In experiments on FeB (orthorhombic, Pnma), the formation enthalpy is -71.2 kJ/mol. iron monoboride (space group #63) was studied in DFT (PBE), where its E_f equals -0.4 eV per atom. Within PET-OMAD-S (machine-learned potential), YCI (space group #12) (remark: doubtful: it includes the strain energy of another functional's geometry) is found to have an E_f of -1.0 eV per atom. Experiment gives As2Te3 (C2/m) a formation enthalpy of -9 kcal/mol (298 K). Within PET-OMat-S+D3(BJ) (machine-learned potential), As2Te3 (space group C2/m) is found to have an E_f of 0.0 eV per atom. Within optB86b-vdW, CaGeSi (space group #160) (remark: doubtful: it includes the strain energy of another functional's geometry) is found to have an E_f of -0.5 eV per atom. A sheet of NbW3Te4Se4 was studied in SevenNet-l3i5 (machine-learned potential), where its E_f equals -0.4 eV per atom. Within PET-OMat-S (machine-learned potential), Li4AgCuBi2 (space group R3m) is found to have an E_f of -0.3 eV per atom. Within PET-OMat-S (machine-learned potential), ordered BeCd0.5Zn0.5TeSe (space group #8) is found to have an E_f of -0.5 eV per atom. When As2Se3 (P21/c) is measured, the formation enthalpy is -85.9 kJ/mol (at 298 K, by fluorine combustion calorimetry). arsenic selenide (space group #14) was studied in r2SCAN meta-GGA (remark: doubtful: it includes the strain energy of another functional's geometry), where its E_f equals -0.1 eV per atom. A 2D sheet of TaSnSe4 (space group #10) (1 ML) was studied in SevenNet-0 (machine-learned potential) (remark: doubtful: it includes the strain energy of another functional's geometry), where its E_f equals -0.6 eV per atom. Within r²SCAN+SOC, Rb2PdHgI6 (space group #139) (remark: doubtful: it includes the strain energy of another functional's geometry) is found to have an E_f of -1.0 eV per atom. Within DFT (PBEsol), InBPAs (space group #156) is found to have an E_f of 0.1 eV per atom. Nb2CN (space group #156) was studied in DFT (PBE), where its E_f equals -0.4 eV per atom. Al2In4As5P (space group #1) was studied in PBEsol+D3 (remark: doubtful: it includes the strain energy of another functional's geometry), where its E_f equals -0.3 eV per atom. HfMoWTiO8 (space group Pmmm) was studied in DFT (PBEsol) (remark: doubtful: it includes the strain energy of another functional's geometry), where its E_f equals -2.7 eV per atom. Bi4Sb2Te9 (space group #12) was studied in PET-OMAD-S+D3(BJ) (machine-learned potential), where its E_f equals -0.2 eV per atom. Within MACE-MPA-0 (machine-learned potential), RuCoZnGe (space group #216) is found to have an E_f of -0.1 eV per atom. Within optB88-vdW, a 2D sheet of GeBiGaSe4 (remark: doubtful: it includes the strain energy of another functional's geometry) is found to have an E_f of -0.3 eV per atom. AlGa2As3 (space group #36) was studied in r2SCAN meta-GGA, where its E_f equals -0.5 eV per atom. AlInSc2O6 (space group R3) was studied in PW91, where its E_f equals -3.0 eV per atom. Within DFT (PBE), RuNiSi4 (space group P4/mmm) is found to have an E_f of -0.3 eV per atom. Within DFT (PBEsol), MgPbSSe (space group #160) (remark: doubtful: it includes the strain energy of another functional's geometry) is found to have an E_f of -0.9 eV per atom. Within DFT-LDA, a 2D sheet of Al5GaSe4S2 is found to have an E_f of -0.8 eV per atom. When NiB (Cmcm) is measured, the formation enthalpy is -46 kJ/mol, or -0.2384 eV/atom (quoted from thermochemical reference data). CrB-type nickel monoboride was studied in DFT (PBEsol), where its E_f equals -0.3 eV per atom. Within DFT (PBEsol), CaCdC2O6 (space group #148) is found to have an E_f of -1.9 eV per atom.